TiAl2 in Cmmm, -3% biaxial strain in the (100) plane
functional: PBEsol+DMFT
largest screened d-shell local moment in the paramagnetic phase: 0.158 μ_B
max. d-shell μ_inst: 1.652 μ_B
quasiparticle mass enhancement 1/Z: 1.157

Ag3AsS4 in Pmn21
functional: PBEsol
V/N: 21.7 Å3/atom
experimental value: volume = 22.33 Å³/atom (diffraction)

MnCo2Sn in Fm-3m, +3% biaxial strain in the (001) plane, other dimensions held
functional: PBEsol+SOC
near-Fermi-level density of states (DOS, window half-width ≈ 0.2 eV): 0.402 states/eV per atom
maximum local spin moment: 3.255 μ_B
highest atom-resolved orbital moment m_L in absolute value: 0.037 μ_B
experimental value: unstrained MnCo2Sn (L2_1, Fm-3m): ordered moment = 3.6 μB (for Mn)

Ga₂Se₂S₃ in C2/m, monoclinic
functional: r2SCAN+D4
V/N: 22.8 Å3/atom

TiNbMoZn in P4mm, -1% uniaxial strain along [001]
functional: PET-OMat-S (machine-learned potential)
strain-induced change in total energy: 0.610 meV per atom
uniaxial stress (tension positive): -1.168 GPa

TaNb2Pt3 in P4/mmm
functional: PBEsol
intrinsic resistivity at 300 K: 10.2 μΩ cm

Na₂SrSnTe₄ (sodium strontium tin telluride) in I4̄2m, tetragonal
functional: PBEsol
calculated electronic band gap: 0.25 eV

BaGaAlSe₄ (barium gallium aluminum selenide) in P4/nbm, tetragonal, -1.5% biaxial strain in the (001) plane
functional: rev-vdW-DF2
V/N: 28.9 Å3/atom

TiGeO₄ in P2₁2₁2, orthorhombic
functional: r2SCAN
V/N: 9.7 Å3/atom

Al₃AsSb₂ in Pmm2, orthorhombic, on the lattice of Ga3AsSb2
functional: r2SCAN
calculated electronic band gap: 1.00 eV

KHSe in R3m
functional: PBEsol
formation energy from the elements: -0.69 eV atom⁻¹
experimental value: KHSe (R-3m): formation enthalpy = -0.518 eV/atom

ordered Ga₀.₈Al₀.₂P in I4̄, tetragonal
functional: HSE06
calculated electronic band gap: 2.30 eV

MgLa₂HfO₆ (magnesium lanthanum hafnium oxide) in R3̄, rhombohedral
functional: r2SCAN
remark: without LO-TO splitting
highest phonon wavenumber at q = 0 (without LO–TO splitting): 718 cm^-1

SrGe₃Si in I4mm, tetragonal
functional: LAK
near-Fermi-level density of states (DOS, window half-width ≈ 0.2 eV): 0.372 states/eV per atom

TlYS₂ (thallium yttrium sulfide) in R3m, rhombohedral
functional: OFR2
V/N: 25.4 Å3/atom

intermetallic HfAl₂ in Cmmm, orthorhombic
functional: PBEsol
min. optical phonon freq. at Γ (imag. as negative): 132.2 cm^-1